Simulation summary

According to SG4, tetragonal Cs2TeF4Cl2 in No. 139 has a hole effective mass (harmonic mean over directions) of 2.858 m_0. At the PBEsol level, tetragonal Ba4La2AlInO2 in No. 139 shows an average volume per atom of 28.9 Å³/atom. According to r2SCAN+D4+SOC, In5Al2P7 in R3m (remark: doubtful: it includes the strain energy of another functional's geometry) has an E_form of -0.45 eV/atom. At the r2SCANh level, tetragonal Al2BAs3 in No. 119 shows a calculated band-gap energy of 1.65 eV. According to GFN1-xTB (tight binding), tetragonal B3N2P in No. 119 (at 3 GPa) has a lowest q = 0 optical phonon frequency ν_opt (minus sign if imaginary) of 328.5 1/cm. At the LDA level, tetragonal W2IrRu in No. 139 shows a density of states within about 0.2 eV of the Fermi energy of 0.756 states/eV per atom and an average Fermi velocity of 6.199 10⁵ m/s. At the HSE06 level, MgZn3S4 in C2/m (on the lattice of MgCd3S4) shows a lowest q = 0 optical phonon frequency ν_opt (minus sign if imaginary) of -99.93 1/cm. At the r2SCAN level, hexagonal CaScGa in No. 194 shows a ρ_calc of 3.627 g/cc, an average nearest-neighbor distance ⟨dNN⟩ of 3.001 Å, a cell parameter a of 4.932 Å, a lattice parameter c of 6.725 Å and an average nearest-neighbor distance at the 14-coordinate Ca site of 3.315 Å. At the AM05 level, tetragonal HfZr2Ru3 in No. 123 shows a density of states within about 0.2 eV of the Fermi energy of 0.286 states/eV per atom. At the PET-OMat-S (machine-learned potential) level, tetragonal La2PtNiN in No. 123 shows an E_form of -0.97 eV/atom. At the MACE-MPA-0 (machine-learned potential) level, rhombohedral Na5LiO6 in No. 155 shows an average volume per atom of 13.2 Å³/atom. At the HSE06 level, cubic MgRuIrGe in No. 216 shows a density of states within about 0.2 eV of the Fermi energy of 0.208 states/eV per atom, an average Fermi velocity of 11.18 10⁵ m/s, a polycrystalline shear modulus in the Voigt-Reuss-Hill approximation of 112.3 GPa, a Hill-averaged Young's modulus of 287.1 GPa, a second-order elastic constant C11 of 385.0 GPa and a second-order elastic constant C12 of 131.5 GPa. According to HSE06, trigonal vanadium ditelluride in No. 164 has a density of states within about 0.2 eV of the Fermi energy of 0.389 states/eV per atom, an electron spin polarization in an energy window around EF of 36.49 % and a largest local spin magnetic moment μ_spin of 1.940 μB. According to r2SCAN, cubic Cs2KRhCl6 in No. 225 has a low-frequency dielectric constant of 6.4. At the PBEsol level, ZnIn2SnN4 in I-4 (remark: doubtful) shows an average lattice thermal conductivity at room temperature of 47.44 W/(m·K), a c-axis lattice thermal conductivity at room temperature of 44.11 W/(m·K) and an isotopically pure lattice thermal conductivity κ_pure at room temperature, averaged over x, y and z of 51.46 W/(m·K). At the rVV10 level, 3R-molybdenum disulfide (+1.2% shear strain between [1-100] and [0001]) (remark: without LO-TO splitting) shows a highest optical phonon frequency at Γ of 441 1/cm. Experiment gives unstrained MoS2 (P63/mmc) a highest zone-centre phonon of 470 cm⁻¹ (300 K, infrared reflectivity). At the PET-MAD-S 1.6 (machine-learned potential) level, tetragonal Ti6Zn2C in No. 123 (remark: without LO-TO splitting) shows a highest optical phonon frequency at Γ of 703 1/cm. At the HSE06 level, trigonal Ta2WSiC4 in No. 156 (+0.8% biaxial strain in the (0001) plane) shows an average volume per atom of 12.9 Å³/atom. According to r2SCAN50, Hf2PbSiO8 in Cmm2 has a calculated minimum direct band gap of 6.298 eV. At the r2SCAN level, cubic Sc2AgSn in No. 225 shows a second-order elastic constant C44 of 54.77 GPa and a Poisson's ratio (Voigt–Reuss–Hill average) of 0.343. At the LDA level, tetragonal sodium cadmium phosphate in No. 82 (+1.5% biaxial strain in the (100) plane) shows an average volume per atom of 14.8 Å³/atom. Experimentally, unstrained NaCdPO4 (Pna21) has a volume of 12.71 Å³/atom (diffraction). According to HSE06, rhombohedral Cd2HgMnS4 in No. 160 (remark: not the ground state) has a largest local spin magnetic moment μ_spin of 4.438 μB. At the PBEsol level, trigonal NaTlS in No. 156 (remark: without LO-TO splitting) shows a highest optical phonon frequency at Γ of 213 1/cm. According to r2SCANh, SnSiO4 in Cmmm (+3% shear strain between [001] and [010]) has a calculated minimum direct band gap of 3.926 eV.